Computed values

Measurements on Li (R-3m) find a = 3.101, c = 22.765 Å (20 K, diffraction). Measurements on Li (bcc, Im-3m) find a density of 0.53 g/cm³ (293 K). With DFT (PBEsol), we obtain for Sm-type lithium a cell parameter a of 3.048 Å, a lattice constant c of 22.45 Å, a volumetric mass density of 0.574 g/cm3, an average nearest-neighbor distance ⟨dNN⟩ of 3.048 Å and a minimum distance between any two atoms of 3.048 Å. With DFT (PBE), we obtain for Pt₄MoTaSi₆ (space group Pm, #6) a cell parameter a of 5.532 Å, a b-axis lattice constant of 3.555 Å and a lattice constant c of 9.292 Å. Calculations on gallium substituting for lead (GaPb) in A15 PbNb₃ (sublattice concentration 1/8) with DFT (PBE) yield a cell parameter a of 5.346 Å, an average nearest-neighbor distance at the 12-coordinate dopant site of 2.884 Å and a relative change in mean atomic volume of -1.140 %. With PBE+D3(BJ), we obtain for Janus PtSSe a cell parameter a of 3.679 Å, a lattice constant c of 4.692 Å, a volumetric mass density of 9.243 g/cm3, an average nearest-neighbor distance ⟨dNN⟩ of 2.453 Å and a mean layer spacing of 4.692 Å. In the lab, ScCu (Pm-3m) shows a = 3.257 Å (experimental lattice constant quoted from earlier work). Calculations on B2 ScCu (space group Pm-3m) with DFT (PBE) yield a cell parameter a of 3.253 Å, a volumetric mass density of 5.236 g/cm3, an average nearest-neighbor distance ⟨dNN⟩ of 2.817 Å and an average nearest-neighbor distance around Cu (CN = 8) of 2.817 Å. Calculations on zirconium substituting for sodium (ZrNa) in CuNaAs (space group P6₃/mmc, #194) (sublattice concentration 1/8) with r2SCAN meta-GGA yield a cell parameter a of 4.024 Å, a lattice constant c of 8.264 Å, an average nearest-neighbor distance at the 12-coordinate dopant site of 2.990 Å and a relative change in mean atomic volume of -5.250 %. Calculations on zinc substituting for aluminum (ZnAl) (site 2 of 2) in Al₃BN₄ (space group Cmc2₁, #36) (sublattice concentration 1/18) with r2SCAN meta-GGA yield a cell parameter a of 6.030 Å, a b-axis lattice constant of 10.32 Å, a lattice constant c of 4.738 Å, an average nearest-neighbor distance at the 4-coordinate dopant site of 1.968 Å and a relative change in mean atomic volume of 0.484 %. With DFT (PBEsol), we obtain for niobium substituting for tungsten (NbW) in tungsten digermanide (WGe₂) (space group I4/mmm, #139) (sublattice concentration 1/9) a cell parameter a of 3.312 Å, a lattice constant c of 8.218 Å, an average nearest-neighbor distance at the 10-coordinate dopant site of 2.720 Å and a relative change in mean atomic volume of 0.605 %. With DFT (PBEsol), we obtain for antimony substituting for molybdenum (SbMo) in MoTiN₂ (space group P-6m2, #187) (dopant: Sb, 25%) a cell parameter a of 2.892 Å, a lattice constant c of 5.544 Å, an average nearest-neighbor distance at the 6-coordinate dopant site of 2.287 Å and a relative change in mean atomic volume of 4.244 %. Calculations on antimony substituting for silicon (SbSi) in ordered Si₀.₅Sn₀.₅ (space group Pmma, #51) (dopant: Sb, 12.5%) with DFT (PBEsol) yield a cell parameter a of 4.331 Å, a b-axis lattice constant of 4.278 Å, a lattice constant c of 6.006 Å, an average nearest-neighbor distance at the 4-coordinate dopant site of 2.740 Å and a relative change in mean atomic volume of 4.384 %. With r2SCAN meta-GGA, we obtain for Ge5Si (space group P3m1) a cell parameter a of 3.964 Å and a lattice constant c of 19.65 Å. With DFT (PBEsol), we obtain for lead substituting for indium (PbIn) (next to 4 As) in In₃PAs₂ (space group I-4m2, #119) (16.7% Pb doping, -1.5% biaxial strain in the (001) plane) a cell parameter a of 4.198 Å, a lattice constant c of 18.80 Å, an average nearest-neighbor distance at the 4-coordinate dopant site of 2.751 Å and a relative change in mean atomic volume of 3.021 %. With DFT (PBEsol), we obtain for hafnium substituting for niobium (HfNb) in ordered LiTa₀.₅Nb₀.₅O₃ (space group R3, #146) (sublattice concentration 1/4) a cell parameter a of 5.224 Å, a lattice constant c of 14.17 Å, an average nearest-neighbor distance at the 6-coordinate dopant site of 2.072 Å and a relative change in mean atomic volume of 0.791 %. Calculations on GaAlP2 (space group P-4m2) with DFT (PBEsol) yield a cell parameter a of 3.859 Å and a lattice constant c of 5.452 Å. With r2SCAN meta-GGA, we obtain for cadmium substituting for thallium (CdTl) in InTl (space group R-3m, #166) (dopant: Cd, 6.25%) a cell parameter a of 3.333 Å, a lattice constant c of 17.63 Å, an average nearest-neighbor distance at the 12-coordinate dopant site of 3.371 Å and a relative change in mean atomic volume of 0.222 %. With DFT (PBE), we obtain for CuSeS (space group Pca2₁, #29) a cell parameter a of 6.005 Å, a b-axis lattice constant of 6.018 Å, a lattice constant c of 6.010 Å, a volumetric mass density of 5.339 g/cm3, an average nearest-neighbor distance ⟨dNN⟩ of 2.288 Å and a minimum distance between any two atoms of 2.211 Å. With DFT (PBEsol), we obtain for barium substituting for rubidium (BaRb) in vacancy-ordered double perovskite rubidium hexachloroplatinate (space group Fm-3m, #225) (sublattice concentration 1/8) a cell parameter a of 9.795 Å, an average nearest-neighbor distance at the 12-coordinate dopant site of 3.355 Å and a relative change in mean atomic volume of -2.693 %. With DFT (PBE), we obtain for Al₄AsN₃ (space group P-43m, #215) a cell parameter a of 4.747 Å. Calculations on lithium substituting for platinum (LiPt) in Cu3Au-type Pt₃Sc (dopant: Li, 4.17%) with DFT (PBE) yield a cell parameter a of 4.002 Å, an average nearest-neighbor distance at the 12-coordinate dopant site of 2.808 Å and a relative change in mean atomic volume of -0.160 %. With DFT (PBE), we obtain for zinc substituting for nickel (ZnNi) in NiPdCoMn (space group Pmmm, #47) (dopant: Zn, 25%) a cell parameter a of 3.667 Å, a b-axis lattice constant of 3.707 Å, a lattice constant c of 3.793 Å, an average nearest-neighbor distance at the 12-coordinate dopant site of 2.654 Å and a relative change in mean atomic volume of 1.454 %. Calculations on O substituting for N (site 2 of 2) in beta-Ge3N4 (space group P63/m) (1 in 16) with DFT (PBE) yield a cell parameter a of 8.196 Å, a lattice constant c of 3.149 Å, an average nearest-neighbor distance at the 3-coordinate dopant site of 1.939 Å and a relative change in mean atomic volume of 1.792 %. With DFT (PBE), we obtain for boron substituting for carbon (BC) (next to 6 Ti) in Ti₃WC₄ (space group R-3m, #166) (dopant: B, 25%) a cell parameter a of 3.080 Å, a lattice constant c of 30.73 Å, an average nearest-neighbor distance at the 6-coordinate dopant site of 2.245 Å and a relative change in mean atomic volume of 2.811 %. With DFT (PBE), we obtain for silicon substituting for nitrogen (SiN) in CuAu-ordered Ga₀.₅Al₀.₅N (dopant: Si, 6.25%) a cell parameter a of 3.217 Å, a lattice constant c of 4.556 Å, an average nearest-neighbor distance at the 4-coordinate dopant site of 2.277 Å and a relative change in mean atomic volume of 5.251 %. Calculations on antimony substituting for selenium (SbSe) in ordered HgTe₀.₇₅Se₀.₂₅ (space group P-43m, #215) (sublattice concentration 1/4) with r2SCAN meta-GGA yield a cell parameter a of 6.495 Å, an average nearest-neighbor distance at the 4-coordinate dopant site of 2.728 Å and a relative change in mean atomic volume of 0.558 %.